Calculated properties

Within MACE-MPA-0 (machine-learned potential), monoclinic BiSbSe3 (space group Cc) (remark: doubtful: it relaxed to a cell whose proportions differ from the given one's by over 8%) is found to have a lowest optical phonon at the zone centre (negative if imaginary) of 33.82 cm⁻¹.
Mg2ZrCu (space group P4/mmm) was studied in EAM (force field), where its volume equals 19.2 Å³/atom.
monoclinic ruthenium tantalum oxide RuTaO4 (space group P2/c) was studied in HISS, where its magnetic moment equals 0.17 μB/atom.
1T-MnTe2 (space group P-3m1) was studied in vdW-DF-cx (remark: without LO-TO splitting), where its highest zone-center phonon equals 232 cm-1. When MnTe2 (Pa-3) is measured, the highest zone-centre phonon is 183 cm⁻¹ (single crystal, polarised Raman scattering).
Within GGA-PBEsol, RhCoZnAl (space group F-43m) is found to have a volume of 12.3 Å³/atom.
Within GGA-PBEsol, orthorhombic intermetallic NbMoCu3Al3 (space group Pmm2) (+2.4% uniaxial strain along [001]) is found to have a density of states within about 0.2 eV of the Fermi level of 0.589 states/eV per atom.
Within GGA-PBEsol, tetragonal intermetallic Ti2TaMn (space group I4/mmm) is found to have a volume of 15.0 Å³/atom.
trigonal intermetallic Ca2PdAu3In2 (space group P3m1) was studied in rMGGAC (remark: doubtful: the run may have ended in a false, metastable or unconverged electronic or spin state), where its density of states within about 0.2 eV of the Fermi level equals 0.457 states/eV per atom.
Within PBEsol+DMFT, LaMnPtGe2 (space group I-4m2) (-2% biaxial strain in the (001) plane) is found to have a calculated band gap of 0.00 eV.
Within GGA-PBEsol, hexagonal intermetallic Mn3Ga (space group P63/mmc) (at 2 GPa) (remark: not the ground state) is found to have a change in volume of -0.918 %.
Within GGA-PBEsol, orthorhombic zirconium hafnium oxide Zr3HfO8 (space group Pmm2) (+4.5% shear strain between [100] and [010]) is found to have a static dielectric constant of 56.1.
trigonal indium tin chromium fluoride InSnCrF6 (space group P3) was studied in N12, where its electron effective mass equals 1.60 m_e.
Mg3CdZn2S6 (space group Cm) was studied in PET-OMAD-S (machine-learned potential), where its shear modulus (Hill average) equals 20.44 GPa, its Young's modulus (Hill average) equals 55.26 GPa, its Poisson's ratio (Hill average) equals 0.352, its longitudinal speed of sound in a polycrystal equals 5.258 km/s, its transverse speed of sound in a polycrystal equals 2.514 km/s and its elastic Debye temperature equals 301.5 K.
Within r2SCAN meta-GGA, tetragonal intermetallic Mg4Pd3In (space group P4/mmm) (+1.2% uniaxial strain along [001]) is found to have a density of states within about 0.2 eV of the Fermi level of 0.315 states/eV per atom.
tetragonal intermetallic WNi8 (space group I4/mmm) was studied in N12, where its density of states within about 0.2 eV of the Fermi level equals 1.123 states/eV per atom.
Within MACE-MPA-0 (machine-learned potential), tetragonal Cd5SSe3Te (space group I4mm) is found to have a formation energy of -0.43 eV/atom.
Within OFR2, orthorhombic intermetallic BaPdSn2 (space group Cmcm) is found to have a calculated band gap of 0.00 eV.
Within PET-MAD-S 1.6 (machine-learned potential), tetragonal intermetallic TaRh2Al (space group P4/mmm) (remark: without LO-TO splitting) is found to have a highest zone-center phonon of 333 cm-1.
Within PET-OMat-S (machine-learned potential), La2PdPtAu2Al4 (space group Amm2) is found to have a bulk modulus of 96 GPa.
SrNbF6 (space group Fm-3m) was studied in GGA-PBEsol (remark: doubtful: two programs disagree under PBEsol), where its refractive index at 193 nm equals 2.075.
Within GGA-PBEsol, Hf4SnC3 (space group P63/mmc) is found to have a volume of 14.7 Å³/atom.
Within optPBE-vdW, trigonal intermetallic Mo4Cu3Ni3 (space group P3m1) (on the lattice of Mo4Ru3Ni3) is found to have a magnetic moment of 0.00 μB/atom.
tetragonal SnIn4Sb2Se (space group I-42m) was studied in MACE-MPA-0 (machine-learned potential), where its elastic constant C44 equals 19.72 GPa, its Poisson's ratio (Hill average) equals 0.329, its longitudinal speed of sound in a polycrystal equals 3.351 km/s, its transverse speed of sound in a polycrystal equals 1.690 km/s and its elastic Debye temperature equals 172.9 K.
Within GGA-PBEsol, double perovskite NbYBa2O6 (+2.4% biaxial strain in the (001) plane, other dimensions held) is found to have an energy relative to the unstrained cell of 17.46 meV/atom and a mean in-plane stress, positive in tension of 7.687 GPa.